In experiments on unstrained PbS (rocksalt, Fm-3m), the smallest direct gap is 0.41 eV (300 K). With DFT-r2SCAN, we obtain for B1 PbS (+1.2% (001) biaxial strain) a calculated minimum direct band gap of 0.769 eV.
Calculations on CaCdC2O6 [R-3] with DFT-PBE yield a mh* (harmonic average over directions) of 2.141 mₑ.
With DFT-PBEsol, we obtain for CrB-type NbB [Cmcm] a softest optical mode frequency at q = 0 (negative if unstable) of 230.5 1/cm, an electron-phonon coupling constant λ of 0.231 and a mean free path le of conduction electrons at 300 K of 17.02 nm.
As measured, PbSe (Fm-3m) has a volume of 28.71 Å³/atom (diffraction). Calculations on rock-salt PbSe [Fm-3m] with DFT (LDA) yield a volume per atom of 27 Å³/atom.